- Zn3Cd4S6Se in R3m, rhombohedral: SevenNet-l3i5 (machine-learned potential) bulk elastic modulus 57 GPa
- ZrHfCo4Si4 in Cmmm, orthorhombic: HSE06 density of electronic states g(E) within roughly 0.2 eV on either side of the Fermi level 0.293 states/eV per atom
- ZrTi4N4 in I4/m, tetragonal, -3% biaxial strain in the (001) plane: r²SCAN elastic strain energy 32.42 meV/atom, mean in-plane stress (negative in compression) -15.69 GPa
- MgCaSi in F-43m, cubic: r²SCAN cell volume per atom 25.5 Å³ per atom [experimental value: MgCaSi (Pnma): volume 22.68 Å³/atom (100 K, diffraction)]
- beta-V2O5 in P21/m, -2.4% biaxial strain in the (001) plane: SCAN+rVV10 (remark: doubtful: the cell isn't fully relaxed) calculated E_g^dir 2.070 eV [experimental value: unstrained V2O5 (Pmmn): smallest direct gap 2.3 eV (powder, diffuse reflectance)]
- Pd2NbP2 in P-3m1, trigonal: PET-OMat-S (machine-learned potential) (remark: without LO-TO splitting) highest phonon wavenumber at q = 0 (without LO–TO splitting) 324 1/cm
- Cd5S3Se2 in I-4m2, tetragonal, +2% uniaxial strain along [001], other dimensions held: Stillinger-Weber (force field) elastic strain energy 3.129 meV/atom, tension-positive uniaxial stress 1.915 GPa
- ZnCa4Se5 in I-4m2, tetragonal: r²SCAN (remark: without LO-TO splitting) highest phonon wavenumber at q = 0 (without LO–TO splitting) 275 1/cm
- LiAg4I5 in R-3m, rhombohedral: EV93 (remark: doubtful) harmonic mean of the directional hole effective masses 0.915 mₑ
- InAlPdBa in R3m, rhombohedral: HSE06 (remark: without LO-TO splitting) highest phonon wavenumber at q = 0 (without LO–TO splitting) 258 1/cm
- Al3P2As in I-4m2, tetragonal: PBEsol on HSE06 bands with spin–orbit coupling μ_n (directional avg., T = 300 K) 511.1 cm²/Vs, in-plane (basal) electron mobility at 300 K 495.0 cm²/Vs, μ_n (∥ c, T = 300 K) 543.2 cm²/Vs, μ_n (∥ strain plane, avg., 300 K) 495.0 cm²/Vs, μ_n (300 K, normal to strain plane) 543.2 cm²/Vs, μ_h (300 K, directional average) 155.4 cm²/Vs
- ZnCoMn2 in P4mm, tetragonal, +1.5% biaxial strain in the (100) plane, other dimensions held: PET-OMat-S (machine-learned potential) softest optical mode frequency at q = 0 (negative if unstable) 123.7 1/cm